First-principles data

ZrPtSi (Pnma, No. 62), -3% biaxial strain parallel to (001) by DFT (PBEsol) → unit-cell edge length a 6.385 Å, lattice parameter b 3.769 Å, lattice constant c 7.710 Å, density 11.26 g/cc, average nearest-neighbor distance ⟨dNN⟩ 2.530 Å, shortest Pt–neighbor distance in the first coordination shell 2.454 Å [experiment: ZrPtSi (Pnma): a = 6.597, b = 3.902, c = 7.54 Å (295 K, diffraction, on the paper's own axes)]
W3Mo (P2/m, No. 10), uniaxial strain ∥ [100]: -0.75% by DFT (PBEsol) → unit-cell edge length a 2.716 Å, lattice parameter b 4.456 Å, lattice constant c 5.230 Å, density 17.25 g/cc, average nearest-neighbor distance ⟨dNN⟩ 2.716 Å, shortest W–neighbor distance in the first coordination shell 2.716 Å
TaVTe8 (P422, No. 89), +2.4% biaxial strain parallel to (110) by DFT (PBE) → unit-cell edge length a 6.621 Å, lattice constant c 7.072 Å, density 6.714 g/cc, average nearest-neighbor distance ⟨dNN⟩ 2.863 Å, shortest Te–neighbor distance in the first coordination shell 2.858 Å, longest Te–neighbour distance in the first coordination sphere 3.240 Å
WMoAl10 (P312, No. 149) by DFT (PBE) → unit-cell edge length a 4.912 Å, lattice constant c 8.885 Å, density 4.916 g/cc, average nearest-neighbor distance ⟨dNN⟩ 2.754 Å